B11 TiAu / vdW-DF / volume per atom 17.9 Å3/atom [experiment: TiAu (Pm-3m): volume = 17.23 Å³/atom (diffraction)]
MnP-type PdGe / AM05 / N(E) within ~0.2 eV of EF 0.247 states/eV per atom
HfTiVSe6 (space group Cm), +1.5% uniaxial strain along [010] / HSE06+D3(BJ) / total magnetic moment per atom 0.17 μ_B/atom
MnBi2FeO6 (space group R-3) / LDA+U / largest atomic spin magnetic moment 3.503 μ_B
MnCuSn (space group I4mm), at 8 GPa / LDA / volume per atom 13.8 Å3/atom
BaSn (space group R-3m) / HSE06 (remark: doubtful: it includes the strain energy of another functional's geometry) / ΔE (vs. P63/mmc phase) 177.5 meV/atom
Ca2Sb2O7 (space group P2_1) / r2SCANh / calculated Eg^dir 1.938 eV
gamma-SeO2, -3% biaxial strain in the (001) plane / HSEsol / calculated E_gap 5.13 eV
dimorphite (As4S3) (space group Pnma) / rev-vdW-DF2 / volume per atom 25.7 Å3/atom [experiment: volume = 26.08 Å³/atom (diffraction)]
Fe5Pt4Ni (space group Pmmm) / PBEsol / lowest zone-centre optic mode frequency (negative when imaginary) 43.36 cm-1
C5H4F2OS2 (space group C2/c) / HSE06+D3 / shortest H–neighbor distance in the first coordination shell 1.086 Å / first-shell H bond distance (max.) 1.090 Å
ordered Mg0.5Cd0.5S (space group P4/mmm) / SCAN / volume per atom 19.0 Å3/atom
Rb2GeBr4 (space group I4/mmm) / PBEsol / lowest zone-centre optic mode frequency (negative when imaginary) 15.27 cm-1
TiVN2 (space group R-3m), +1.2% uniaxial strain along [11-20] / MS-PBEl / N(E) within ~0.2 eV of EF 0.524 states/eV per atom / ⟨vF⟩ 4.713 10⁵ m/s
ZrGe2S3Se3 (space group Cm) / r2SCAN+D3(BJ) / E_f -0.66 eV/atom
Sr2RuCuZn6 (space group C2/m), +3% biaxial strain in the (001) plane / HSE06 / calculated E_gap 0.00 eV
Al2Ti2O7 (space group C2/m) / PBEsol (remark: without LO-TO splitting) / top zone-centre optical mode 957 cm-1
SrCu3Ge4O12 (space group Im-3), +1% biaxial strain in the (001) plane / r²SCAN / total magnetic moment per atom 0.15 μ_B/atom
CuAg2VS3Se (space group Cm) / r²SCAN / bulk elastic modulus 29 GPa
Pb3Hg2S5 (space group C2/m) / SevenNet-l3i5 (machine-learned potential) / bulk elastic modulus 42 GPa
anti-CdI2-type Ti2O (space group P-3m1) / r2SCAN+SOC / N(E) within ~0.2 eV of EF 0.322 states/eV per atom
Fe2MnNi4 (space group Imm2) / r²SCAN (remark: doubtful: it relaxed to a cell whose proportions differ from the given one's by over 8%) / N(E) within ~0.2 eV of EF 0.771 states/eV per atom / spin polarisation of the electronic states near the Fermi level -59.78 % / largest atomic spin magnetic moment 3.513 μ_B
antifluorite Rb2O (space group Fm-3m) / SevenNet-0 (machine-learned potential) / volume per atom 26.9 Å3/atom [experiment: volume = 25.52 Å³/atom (diffraction)]
Zn3Se2S (space group Pm) / r²SCAN / electron effective mass 0.15 m0
CoCu2Al4 (space group Cmmm) / r²SCAN / density 5.162 g/cm3 / average nearest-neighbor distance ⟨dNN⟩ 2.469 Å / length of lattice vector a 5.982 Å / unit-cell edge length b 7.923 Å / cell parameter along the c axis 3.990 Å / mean Co-site bond distance (CN = 12) 2.591 Å
Cu2Cd2SSe3 (space group Cmmm) / PBEsol / calculated E_gap 0.00 eV
Y2GeBr2 (space group P-3m1) / rev-vdW-DF2+SOC / calculated E_gap 0.00 eV
Au2CdGeS4 (space group Pmn2_1), -0.8% biaxial strain in the (100) plane / r²SCAN (remark: doubtful) / hole eff. mass (directional harmonic avg.) 0.777 m0
Ni3Ag6InSb (space group Cm), +1% uniaxial strain along [010], other dimensions held / SOGGA / N(E) within ~0.4 eV of EF 0.553 states/eV per atom
V3Zn (space group Pm-3m), spins ferromagnetic / optB88-vdW (remark: doubtful: it includes the strain energy of another functional's geometry) / E_f 0.07 eV/atom
Co5Al6 (space group Immm), +0.8% uniaxial strain along [100] / r²SCAN / N(E) within ~0.4 eV of EF 0.396 states/eV per atom / E(ε) − E(0) 0.756 meV/atom / uniaxial stress (+ tensile, − compressive) 2.496 GPa
hematophanite (Pb4Fe3O8Cl), at 3 GPa / SCAN / N(E) within ~0.4 eV of EF 0.178 states/eV per atom / spin polarisation of the electronic states near the Fermi level -63.05 % / largest atomic spin magnetic moment 4.101 μ_B [experiment: Pb4Fe3O8Cl (P4/mmm): ordered moment = 3.94 μB (for Fe, at 10 K, by neutron diffraction, on a powder)]